Pt4AgCuIn2 (P4/mmm) was studied in MACE-MPA-0 (machine-learned potential), where its wavenumber of the lowest-lying optical phonon at the Brillouin zone centre (negative if imaginary) equals 62.55 cm^-1.

Within DFT (LDA), CoNi4Si10 (I4/m) is found to have an electronic density of states near the Fermi level (within about 0.4 eV) of 0.228 states/eV per atom.

TaW3S2Se6 (Pm) (uniaxial strain ε = +1.5% along [001]) was studied in PBE+D3(BJ), where its electronic density of states near the Fermi level (within about 0.4 eV) equals 0.255 states/eV per atom, its strain-induced change in total energy equals 0.764 meV/atom and its tension-positive uniaxial stress equals 0.965 GPa.

ordered Ge0.5Si2.5N4 (Pm) (-2% equibiaxial strain in (010)) was studied in MS2, where its electron effective mass m* equals 0.49 m_0.

ordered Hf0.4Zr0.6O2 (R-3m) (uniaxial strain ε = -1% along [0001]) was studied in DFT-PBE, where its cell length a equals 3.620 Å, its unit-cell parameter c equals 43.73 Å, its theoretical density equals 7.938 g/cc, its mean distance to the closest neighbouring atom equals 2.191 Å, its smallest first-neighbour distance of hafnium equals 2.172 Å and its d_max from Hf to its first coordination shell equals 2.206 Å.

La3TiAl2O9 (Cmmm) was studied in r²SCAN+rVV10, where its magnetic moment per atom equals 0.06 μ_B/atom.

Hf2Se3Te (P-3m1) (P3m1 order with 12% unlike pairs) was studied in rev-vdW-DF2, where its electronic density of states near the Fermi level (within about 0.4 eV) equals 0.179 states/eV per atom.

Within PBE+D3(BJ), HgGaSeTe (P-6m2) (constrained to the InGaSeTe lattice) is found to have an electronic density of states near the Fermi level (within about 0.2 eV) of 0.533 states/eV per atom.

Within DFT-PBEsol, Sn3Pb2Si (Cm) is found to have an atomic volume of 33.7 Å³/atom.

Experiment gives Cs2SnCl6 (Fm-3m) an optical gap of 4.39 eV (powder, UV-vis absorption edge). vacancy-ordered double perovskite cesium hexachlorostannate(IV) was studied in HSE06@PBE, where its calculated minimum direct band gap equals 3.989 eV.

When unstrained HfO2 (phase not stated) is measured, the band gap is 5.9 eV. Within DFT (LDA), anatase HfO2 (I41/amd) (-3% biaxial strain in the (001) plane) is found to have a calculated VBM–CBM gap of 4.62 eV.

B2NAs (Pm) (+1.5% shear, axes [001] and [010]) was studied in AM05, where its electronic density of states near the Fermi level (within about 0.4 eV) equals 0.123 states/eV per atom.

As measured, SiO2 (P42/mnm) has a formation enthalpy of -874.4 kJ/mol, or -3.0207 eV/atom (stishovite, 298 K). stishovite (silicon dioxide) was studied in WC (remark: doubtful: it includes the strain energy of another functional's geometry), where its formation energy equals -2.71 eV atom⁻¹.

Measurements on LiAg (Pm-3m) find a volume of 15.90 Å³/atom (diffraction). Within CHGNet 0.3.0 (machine-learned potential), CsCl-type LiAg is found to have an atomic volume of 16.3 Å³/atom.

Within DFT-PBEsol, In2Al2S5O (C2) (uniaxial strain ε = -2% along [100]) is found to have a m_h* (harmonic average over directions) of 0.511 m_0, a strain-induced change in total energy of 2.284 meV/atom and a tension-positive uniaxial stress of -2.090 GPa.

ScAlSi2O7 (C2) was studied in DFT-PBEsol, where its formation energy equals -3.10 eV atom⁻¹.

Li2NbBiO6 (R3) (-2.4% uniaxial strain along [1-100]) was studied in SevenNet-0 (machine-learned potential), where its strain-induced change in total energy equals 1.932 meV/atom and its tension-positive uniaxial stress equals -2.024 GPa.

Within r²SCANh, VFeP2S6 (C2) is found to have a calculated VBM–CBM gap of 2.05 eV.

Experimentally, BAs (F-43m) has a volume of 13.63 Å³/atom (diffraction). BAs (Fmm2) was studied in rev-vdW-DF2, where its atomic volume equals 19.1 Å³/atom.

Within DFT-PBE, Mn6IrPd (P-6m2) (uniaxial strain ε = -0.8% along [0001]) is found to have an atomic volume of 11.7 Å³/atom.

ordered CdS0.125Se0.125Te0.75 (Pmm2) (-0.5% equibiaxial strain in (100)) was studied in DFT-PBE, where its d_max from Se to its first coordination shell equals 2.712 Å and its out-of-plane strain ε_⊥ for the (100) orientation equals 0.442 %.

Within LAK, Sr2RuSnO6 (P4/mmm) is found to have an electronic density of states near the Fermi level (within about 0.2 eV) of 0.125 states/eV per atom, a spin polarization P close to the Fermi level of -96.13 % and a largest local magnetic moment (spin contribution) of 1.436 μB.

GeSi2O6 (C222) (uniaxial strain ε = +1.6% along [100]) was studied in rigid-ion Morse (force field), where its strain-induced change in total energy equals 1.406 meV/atom and its tension-positive uniaxial stress equals 1.906 GPa.

Within DFT (r2SCAN), a sheet of ZrPtS2Te2 (remark: doubtful) is found to have a work function of 4.57 eV.

Within PET-OMAD-S (machine-learned potential), trigonal tellurium (P3121) (-2.25% uniaxial deformation along [11-20], cell otherwise fixed) is found to have a wavenumber of the lowest-lying optical phonon at the Brillouin zone centre (negative if imaginary) of 62.60 cm^-1.

ordered Hf0.8Zr0.2N (R-3m) (at 15 GPa) was studied in DFT-PBEsol, where its atomic volume equals 10.9 Å³/atom.

α-quartz GeO2 (P3221) was studied in DFT-PBEsol (remark: doubtful), where its m_h* (harmonic average over directions) equals 5.217 m_0.

NbMoS3 (P21/m) (+0.75% shear, axes [001] and [010]) was studied in DFT (r2SCAN), where its electronic density of states near the Fermi level (within about 0.2 eV) equals 0.325 states/eV per atom, its strain-induced change in total energy equals 0.180 meV/atom and its shearing stress (τ) equals 0.439 GPa.

MnFePd3Ni3 (P-4m2) was studied in DFT-PBEsol, where its cell length a equals 3.673 Å, its unit-cell parameter c equals 7.420 Å, its theoretical density equals 10.06 g/cc and its mean distance to the closest neighbouring atom equals 2.582 Å.

ordered Ga0.5Al1.5BN3 (P3m1) was studied in TPSS, where its m_h* (harmonic average over directions) equals 0.757 m_0.

K4SrSe2F2 (P4/mmm) (+2.4% uniaxial strain along [001]) was studied in DFT (LDA), where its strain-induced change in total energy equals 0.315 meV/atom and its tension-positive uniaxial stress equals 0.112 GPa.

Within HSE06@PBE, ordered In0.75Ga0.25Se0.5S0.5 (P3m1) (+4.5% biaxial strain in (0001), no Poisson relaxation) (remark: doubtful: the step to a band edge, which was taken from another method's bands, may not hold here) is found to have a calculated VBM–CBM gap of 0.00 eV.